Calculated properties

tetragonal Sc$_{3}$ZrSn$_{2}$ (P$\bar{4}$m2) by SCAN => computed band gap 0.00 eV
monoclinic ZnCdSSe (Cm), +1% biaxial strain in the (001) plane, other dimensions held by DFT (PBEsol) => computed band gap 0.98 eV; vs lab value: Cd0.5Zn0.5S0.5Se0.5 (wurtzite, P63mc): band gap = 2.45 eV (film, 300 K, optical transmission)
orthorhombic Cu$_{2}$HgGeSe$_{2}$Te$_{2}$ (Fmm2) by HISS (remark: doubtful) => computed band gap 0.51 eV
rhombohedral Cd$_{3}$Hg$_{2}$Se$_{5}$ (R3m) by CAM-B3LYP+SOC => computed band gap 2.74 eV
rhombohedral SnGeSeTe (R3m), at 1 GPa by DFT-LDA => computed band gap 0.35 eV
monoclinic Sr$_{5}$MgSe$_{6}$ (C2/m) by HISS => computed band gap 3.53 eV
α-aluminium fluoride by DD-RSH-CAM => computed band gap 15.49 eV; vs lab value: band gap = 11.0 eV (approximate value)
TiMo2Al (F-43m) by hybrid DFT (HSE06) => computed band gap 0.00 eV